When Ba2BiSbO6 (space group Fm-3m) is calculated with HSE06@PBE, the calculated band gap is 2.70 eV.

We ran GLLB-SC on ordered CsPbCl1.5Br1.5 (space group Cm) and found that its calculated band gap is 2.85 eV. As measured, CsPbCl1.5Br1.5 (alloy, Pnma) has a band gap of 2.6 eV (diffuse reflectance).

When CsLiH4SO5 (space group Cm) (ε_biax = +3% in the (001) plane) is calculated with r2SCAN+rVV10, the calculated band gap is 4.52 eV.

When PbAl2S4 (space group Cccm) (ε_biax = +2% in the (001) plane) is calculated with LDA, the calculated band gap is 2.34 eV.

We ran HSEsol on KScHf2O6 (space group Amm2) and found that its calculated band gap is 5.09 eV.

We ran AM05 on Ta2GaC MAX phase and found that its calculated band gap is 0.00 eV.

When TlSe-type In0.5Ga0.5Se (space group I4/mcm) (ε_biax = -0.75% in the (110) plane) is calculated with PBEsol, the calculated band gap is 0.00 eV.

When Ge2Si (space group P3m1) is calculated with HSE06, the calculated band gap is 1.09 eV.

When LaTaO4 (space group P-4m2) is calculated with AM05, the calculated band gap is 1.99 eV.

When Hf3TaNb2C6 (space group P-3m1) (ε_biax = +2.4% in the (11-20) plane) is calculated with PBE, the calculated band gap is 0.00 eV.

When Be4Se3S (space group P-43m) (-3% biaxial strain in the (111) plane) is calculated with HSE06@PBE, the calculated band gap is 3.18 eV.

When GaSBr (space group Pmmn) is calculated with HSE06, the calculated band gap is 2.37 eV.

We ran PBE on ZrTiN (space group Cmmm) (uniaxial [010] strain of +2%) and found that its calculated band gap is 0.00 eV.

When Mo3ReS4Te4 (space group Pm) (ε_biax = +1.6% in the (001) plane) is calculated with rev-vdW-DF2, the calculated band gap is 0.00 eV.

We ran PBE+D3 on gamma-CuBr (space group F-43m) and found that its calculated band gap is 0.96 eV. Experimentally, CuBr (F-43m) has a band gap of 3.08 eV (direct).

We ran LDA (VWN) on PdNi3 (space group P4/mmm) and found that its calculated band gap is 0.00 eV.